Within EAM (force field), AuTi3 [P4/mmm] (remark: doubtful: it relaxed to a cell whose proportions differ from the given one's by over 8%; without LO-TO splitting) is found to have a highest phonon wavenumber at q = 0 (without LO–TO splitting) of 257 1/cm. AsGa3InSb3 [Pmm2] (+0.75% uniaxial strain along [100]) was studied in GGA-PBEsol (remark: without LO-TO splitting), where its highest phonon wavenumber at q = 0 (without LO–TO splitting) equals 233 1/cm. Within HSE06+D3(BJ), Al2HfN2 [R-3m] (remark: without LO-TO splitting) is found to have a highest phonon wavenumber at q = 0 (without LO–TO splitting) of 553 1/cm. Within GGA-PBEsol, Ge2HfO8Si [C2/m] (remark: without LO-TO splitting) is found to have a highest phonon wavenumber at q = 0 (without LO–TO splitting) of 821 1/cm. Within r²SCAN, Cu2ZnSnS4 (CZTS) [I-4] (-1.2% biaxial strain in the (001) plane) (remark: without LO-TO splitting) is found to have a highest phonon wavenumber at q = 0 (without LO–TO splitting) of 350 1/cm. Experiment gives unstrained Cu2ZnSnS4 (I-4) a highest zone-centre phonon of 352 cm⁻¹ (single crystal, polarised Raman scattering). CoPtRuW [Pmmm] was studied in HSE (remark: without LO-TO splitting), where its highest phonon wavenumber at q = 0 (without LO–TO splitting) equals 246 1/cm. Within PET-OMAD-S (machine-learned potential), HgMg4Se4Te [Imm2] (remark: without LO-TO splitting) is found to have a highest phonon wavenumber at q = 0 (without LO–TO splitting) of 300 1/cm. Within HSE06+D3(BJ), Sr3Bi2Se4Te2 [R-3m] (remark: without LO-TO splitting) is found to have a highest phonon wavenumber at q = 0 (without LO–TO splitting) of 205 1/cm. Within EAM (force field), TiCuAl [P63/mmc] (remark: doubtful: it relaxed to a cell whose proportions differ from the given one's by over 8%; without LO-TO splitting) is found to have a highest phonon wavenumber at q = 0 (without LO–TO splitting) of 303 1/cm. Al2Ru [Fddd] (-3% biaxial strain in the (001) plane) was studied in LDA (remark: without LO-TO splitting), where its highest phonon wavenumber at q = 0 (without LO–TO splitting) equals 489 1/cm. Cd2Hg3S3Se2 [Imm2] (-1.2% biaxial strain in the (001) plane) was studied in Stillinger-Weber (force field) (remark: without LO-TO splitting), where its highest phonon wavenumber at q = 0 (without LO–TO splitting) equals 357 1/cm. HgMg4O5 [I4/m] was studied in PET-MAD-S 1.6 (machine-learned potential) (remark: without LO-TO splitting), where its highest phonon wavenumber at q = 0 (without LO–TO splitting) equals 587 1/cm. Within GGA-PBEsol, GdNaSe2 [R-3m] (-2.4% biaxial strain in the (0001) plane, other dimensions held) (remark: without LO-TO splitting) is found to have a highest phonon wavenumber at q = 0 (without LO–TO splitting) of 193 1/cm. Within SevenNet-0 (machine-learned potential), SSc3Se [P2/m] (remark: without LO-TO splitting) is found to have a highest phonon wavenumber at q = 0 (without LO–TO splitting) of 251 1/cm. Within PET-OMat-S (machine-learned potential), CuTa2V3 [R-3m] (remark: without LO-TO splitting) is found to have a highest phonon wavenumber at q = 0 (without LO–TO splitting) of 334 1/cm. GeRh2Zn [P4/mmm] was studied in GGA-PBEsol (remark: without LO-TO splitting), where its highest phonon wavenumber at q = 0 (without LO–TO splitting) equals 235 1/cm.